DFT results

YAl5N6 (space group P2/m) by PET-MAD-S 1.6 (machine-learned potential) → formation energy from the elements -1.39 eV/atom
orthorhombic ordered In0.5Ga0.5Sb0.25P0.75 (space group Cmm2) by r2SCAN → formation energy from the elements -0.32 eV/atom
ordered Sn0.5Ge0.5SSe, sheet by PET-MAD-S 1.6 (machine-learned potential) → formation energy from the elements -0.30 eV/atom
NiH (space group Fm-3m) by LDA (remark: doubtful: it includes the strain energy of another functional's geometry) → formation energy from the elements -0.21 eV/atom; vs experiment: formation enthalpy -4.4 kJ/mol
monoclinic ordered Mg0.2Zn0.4Cd0.4O (space group Cm) by PBE (remark: doubtful: it includes the strain energy of another functional's geometry) → formation energy from the elements -1.46 eV/atom
orthorhombic ordered Zr0.5Ti0.5Si (space group Pmn21) by PBEsol → formation energy from the elements -0.92 eV/atom
LaIn2ScO6 (space group R3) by optB88-vdW → formation energy from the elements -2.79 eV/atom
cubic ordered LiZn0.75Cd0.25As (space group P-43m) by rSCAN (remark: doubtful: it includes the strain energy of another functional's geometry) → formation energy from the elements -0.60 eV/atom
hexagonal PdAu (space group P-6m2) by PET-OMat-S (machine-learned potential) → formation energy from the elements -0.06 eV/atom
orthorhombic ordered NiGe0.5Si0.5 (space group Pmn21) by PBE (remark: doubtful: it includes the strain energy of another functional's geometry) → formation energy from the elements -0.36 eV/atom
rhombohedral Ta3CoW2Mo3 (space group R3) by BLYP (remark: doubtful: it includes the strain energy of another functional's geometry) → formation energy from the elements 0.02 eV/atom
trigonal Cd2HgSeTe2 (space group P3m1) by r2SCAN (remark: doubtful: it includes the strain energy of another functional's geometry) → formation energy from the elements -0.47 eV/atom
Cd2HF3 (space group Pn-3m) by r2SCAN → formation energy from the elements -1.75 eV/atom
monoclinic ordered Hf0.5Ti0.5O2 (space group C2/m) by PBE (remark: doubtful: it includes the strain energy of another functional's geometry) → formation energy from the elements -3.29 eV/atom; vs experiment: HfTiO4 (orthorhombic alpha-PbO2 type, disordered, Pbcn): formation enthalpy -2034 kJ/mol, or -3.513 eV/atom (powder, 298 K, oxide-melt solution calorimetry with tabulated oxide enthalpies)
vanadium dioxide(B) by PBEsol (remark: doubtful: it includes the strain energy of another functional's geometry) → formation energy from the elements -2.51 eV/atom; vs experiment: VO2 (II): formation enthalpy -721 kJ/mol (298 K)
hexagonal zirconium ruthenium phosphide by PBE (remark: doubtful: it includes the strain energy of another functional's geometry) → formation energy from the elements -1.12 eV/atom
monoclinic WSSe (space group Cm), sheet, 1 layer by r2SCAN+D3(BJ) → formation energy from the elements -0.71 eV/atom
orthorhombic Mg2BeB2O6 (space group Pnn2) by MACE-MPA-0 (machine-learned potential) → formation energy from the elements -2.63 eV/atom
BaSrMn2O6 (space group P-6m2) by PBEsol (remark: not the ground state) → formation energy from the elements -2.33 eV/atom
triclinic Na2H6SeSO10 (space group P1) by MACE-MPA-0 (machine-learned potential) → formation energy from the elements -1.38 eV/atom
GeSi5P8 (space group Pm) by PBE → formation energy from the elements 0.03 eV/atom
monoclinic Ga5AlP6 (space group Cm) by PBE+D3(BJ) (remark: doubtful: it includes the strain energy of another functional's geometry) → formation energy from the elements -0.42 eV/atom
hexagonal Mg3La3Tl2Ga (space group P-6) by LAK (remark: doubtful: it includes the strain energy of another functional's geometry) → formation energy from the elements -0.42 eV/atom
orthorhombic ordered RuP0.5Sb0.5 (space group Pmn21) by PBE → formation energy from the elements -0.26 eV/atom